First-principles data

HISS run on Cu2YSi2 [I4/mmm] finished: volume = 15.6 Å³/atom
r²SCAN+D3(BJ) run on PdNa2S2 [Immm] (remark: doubtful) finished: electron effective mass = 0.42 m_e
r2SCAN meta-GGA run on Mg2SeS [P4/mmm], superlattice with 1/1 periodicity finished: density = 3.494 g/cm³, mean distance to the nearest neighbour = 2.665 Å, lattice constant a = 3.773 Å, lattice constant c = 5.330 Å, mean distance from Se to its 6 nearest neighbours = 2.667 Å, mean distance from S to its 6 nearest neighbours = 2.667 Å
PET-MAD-S 1.6 (machine-learned potential) run on AuW5 [Cmmm], with the lattice vectors of Ta5Au finished: lowest optical phonon at the zone centre (negative if imaginary) = 46.83 cm⁻¹
BKS (force field) run on α-cristobalite SiO2, -1% (100) biaxial strain finished: volume = 12.9 Å³/atom [measured: unstrained SiO2 (P41212): volume 14.40 Å³/atom (338 K, diffraction)]
HSE06 hybrid DFT run on AlB6N4P3 [R3m], +1.5% biaxial strain in the (0001) plane finished: computed band gap = 0.74 eV
HSE06 hybrid DFT run on La5YAu4Ag2 [I4mm] finished: density of states within about 0.4 eV of the Fermi level = 0.668 states/eV per atom
MACE-MPA-0 (machine-learned potential) run on Cr2MnMo6W3 [Imm2] finished: transverse speed of sound in a polycrystal = 3.121 km/s, elastic Debye temperature = 424.3 K
optB88-vdW run on CuPt2Hf [P4/mmm] finished: computed band gap = 0.00 eV
HSE06 hybrid DFT run on ZnIr2V [P4/mmm] (remark: doubtful: it includes the strain energy of another functional's geometry) finished: formation energy = -0.50 eV/atom
r2SCAN meta-GGA run on WFr2OCl5 [I4mm], +3% (001) biaxial strain (remark: doubtful: two programs disagree under PBEsol) finished: shortest distance from W to its first shell of neighbours = 1.702 Å, longest distance from W to its first shell of neighbours = 1.702 Å
DFT-LDA run on BiGa3SeTe5 [Cm] (remark: doubtful: it includes the strain energy of another functional's geometry) finished: formation energy = -0.20 eV/atom